{"formula": "Sc2Hg3Sb4", "sg": "P-43m", "case": "+2.4% axial strain in the [110] direction", "xc": "GGA-PBEsol", "remark": "doubtful: the gap is so narrow that the bands may be inverted", "electron effective mass [m_e]": 0.44}
{"formula": "CuAuSn", "sg": "R-3m", "xc": "GGA-PBEsol", "D_calc [g cm⁻³]": 11.21, "average nearest-neighbor distance ⟨dNN⟩ [Å]": 2.579, "cell length a [Å]": 4.390, "c-axis lattice parameter [Å]": 20.19, "avg. NN distance at the Au site (10 neighbors) [Å]": 2.848}
{"formula": "W2TiMoTe8", "sg": "P3m1", "case": "-1.6% axial strain in the [1-100] direction", "xc": "rev-vdW-DF2", "volume [Å3/atom]": 25.6}
{"formula": "MnFe", "sg": "Cmmm", "case": "(010)-plane biaxial strain: +1.2%", "xc": "PET-OMat-S (machine-learned potential)", "volume [Å3/atom]": 11.3}
{"formula": "C4H6O2", "sg": "P2_1/c", "case": "under 6 GPa", "xc": "HSE06+D3", "cell length a [Å]": 7.460, "lattice constant b [Å]": 9.546, "c-axis lattice parameter [Å]": 9.230, "D_calc [g cm⁻³]": 1.749, "average nearest-neighbor distance ⟨dNN⟩ [Å]": 1.125, "minimum first-shell distance around C [Å]": 1.079, "measured": "C4H6O2 (P21/c): a = 3.806, b = 10.484, c = 11.629 Å (single crystal, 123 K, single-crystal X-ray diffraction, on the paper's own axes)"}
{"formula": "elpasolite cesium sodium scandium chloride", "case": "lattice fixed to that of Cs2NaTbCl6", "xc": "HSE", "remark": "doubtful", "electron effective mass [m_e]": 3.35}
{"formula": "MgIn2Se2Te2", "sg": "C2", "xc": "GGA-PBEsol", "frequency of the lowest Γ-point optical mode (negative values denote imaginary frequencies) [cm^-1]": 50.57}
{"formula": "UNi2P2", "sg": "I4/mmm", "case": "+0.75% axial strain in the [110] direction", "xc": "HSE", "net magnetic moment μ [Bohr magnetons per atom]": 0.48}
{"formula": "CoCu2", "sg": "P-3m1", "xc": "LAK", "volume [Å3/atom]": 12.0}
{"formula": "TiCo7", "sg": "P-6m2", "xc": "GGA-PBEsol", "remark": "doubtful", "cell length a [Å]": 4.976, "c-axis lattice parameter [Å]": 4.016, "D_calc [g cm⁻³]": 8.876, "average nearest-neighbor distance ⟨dNN⟩ [Å]": 2.441}
{"formula": "ordered Al0.8Ga0.2P", "sg": "I-4", "case": "lattice fixed to that of Al4GaAs5", "xc": "r²SCAN", "bulk modulus B0 [GPa]": 54}
{"formula": "Ca2Au4Zn3Ga", "sg": "P-4m2", "case": "-3% axial strain in the [110] direction", "xc": "vdW-DF-C09", "remark": "doubtful", "DOS within ~0.2 eV of EF [states/eV per atom]": 0.402}
{"formula": "Ni3Ag", "sg": "Pm-3m", "xc": "OFR2", "volume [Å3/atom]": 11.9}
{"formula": "LiIn5S4Se4", "sg": "P-42m", "case": "-1% axial strain in the [110] direction", "xc": "GW (G0W0@HSE06)", "calculated electronic band gap [eV]": 2.48}
{"formula": "Mo6SnPb", "sg": "Pm-3", "xc": "MACE-MPA-0 (machine-learned potential)", "volume [Å3/atom]": 16.8}
{"formula": "α-tungsten diphosphide", "xc": "HSE", "calculated electronic band gap [eV]": 0.00, "measured": "WP2 (Cmc21): band gap 0 eV (a metal, no gap)"}